DFT results

Calculations on tetragonal Rb2CdF2Cl2 (space group I4/mmm, no. 139) with r2SCAN yield a calculated energy band gap of 4.5 eV.
Calculations on orthorhombic Ru2Cu2Zn3Cd (space group Fmmm, no. 69) ((001) plane strained biaxially by +2%, remaining dimensions unchanged) with r2SCAN+SOC yield a calculated energy band gap of 0.0 eV.
As measured, Mg3NSb (Pm-3m) has a smallest direct gap of 1.3 eV (film, 295 K, optical absorption onset). With vdW-DF-cx, we obtain for antiperovskite Mg3NSb a calculated energy band gap of 0.9 eV.
With TPSSh, we obtain for hexagonal RbScO2 (space group P63/mmc, no. 194) (at 1.5 GPa) a calculated energy band gap of 4.6 eV.
With HSE12s+SOC, we obtain for tetragonal NiAgCu2 (space group P4mm, no. 99) a calculated energy band gap of 0.0 eV.
As measured, MgTe (phase not stated) has a band gap of 3.49 eV. With QSGW, we obtain for rock-salt MgTe a calculated energy band gap of 1.7 eV.
When unstrained TiS2 (1T, P-3m1) is measured, the band gap is 0.17 eV. With r2SCAN+D3(BJ), we obtain for monoclinic TiS2 (space group C2/m, no. 12) (constrained to the ZrS2 lattice) a calculated energy band gap of 0.4 eV.
With PBEsol+SOC, we obtain for orthorhombic TaRh2 (space group Cmcm, no. 63) a calculated energy band gap of 0.0 eV.
Calculations on monoclinic CsRbLi4I6 (space group C2/m, no. 12) with HSE06 yield a calculated energy band gap of 4.6 eV.
With HSE06, we obtain for cubic IrRhZnGa (space group F-43m, no. 216) (-1.5% (110) biaxial strain) a calculated energy band gap of 0.0 eV.
In the lab, CsIO3 (R3m) shows a band gap of 4.2 eV (powder). With HLE17, we obtain for CsIO3 (space group Pmn21) a calculated energy band gap of 3.2 eV.
Experiment gives LaPt (Cmcm) a band gap of 0 eV (a metal, no gap). With HSE06, we obtain for LaPt (space group Cmcm) a calculated energy band gap of 0.0 eV.
Experimentally, Pb0.8Sn0.2Te (alloy, Fm-3m) has a band gap of 0.21 eV (300 K, p-type, near-surface region, from extrapolation of capacitance curve, electrolyte capacitance-voltage). With optB88-vdW, we obtain for tetragonal Pb4SnTe5 (space group I4/mmm, no. 139) a calculated energy band gap of 0.6 eV.
With HSE06, we obtain for GeSi4C5 (space group I-4m2) a calculated energy band gap of 2.2 eV.
With r2SCAN+rVV10, we obtain for orthorhombic In5As3SO2 (space group Pmm2, no. 25) (+1.6% [100] uniaxial strain) a calculated energy band gap of 0.0 eV.
Calculations on rhombohedral Ba2Ag (space group R-3m, no. 166) with LAK yield a calculated energy band gap of 0.0 eV.